Computed values

zinc blende ZnSe (space group F-43m, No. 216)
functional: DFT (PBEsol)
cell length a: 5.638 Å
D_calc: 5.350 g/cm^3
mean NN distance: 2.441 Å
avg. distance from Se to its 4 NNs: 2.441 Å
measured: a = 5.667 Å (zinc blende, 300 K), density = 5.27 g/cm³ (zincblende)

B1 BaS
functional: DFT (PBE)
Hill-averaged shear modulus GH: 24.49 GPa
E_Hill: 61.48 GPa
second-order elastic constant C11: 90.44 GPa
second-order elastic constant C12: 17.62 GPa
second-order elastic constant C44: 18.68 GPa
highest phonon frequency at q = 0 for the cell used in the calculation: 171.2 cm-1

C15 HfZn2 (space group Fd-3m, No. 227), (001)-plane biaxial strain: +1.6%
functional: DFT (r2SCAN)
volume per atom: 16.4 Å³ per atom
measured: unstrained HfZn2 (Fd-3m): volume = 16.34 Å³/atom (diffraction)

scheelite-type SrMoO4 (space group I41/a)
functional: DFT (LDA)
volume per atom: 13.9 Å³ per atom
measured: volume = 14.55 Å³/atom (diffraction)

HfZrC2 (space group R-3m, No. 166)
functional: DFT (PBE)
near-Fermi-level density of states (DOS, window half-width ≈ 0.2 eV): 0.147 states/eV per atom

HfTi2C3 (space group I4/mmm)
functional: DFT (LDA)
calculated VBM–CBM gap: 0.00 eV

rock salt RbCl
functional: DFT (r2SCAN)
electron effective mass m*: 0.43 m₀
measured: electron mass = 1.03 m_e (polaron mass, cyclotron resonance)

SnSi5 (space group I-4m2, No. 119)
functional: DFT (LDA)
Hill-averaged shear modulus GH: 51.67 GPa
E_Hill: 128.6 GPa
second-order elastic constant C11: 161.5 GPa
second-order elastic constant C12: 32.63 GPa
second-order elastic constant C13: 57.68 GPa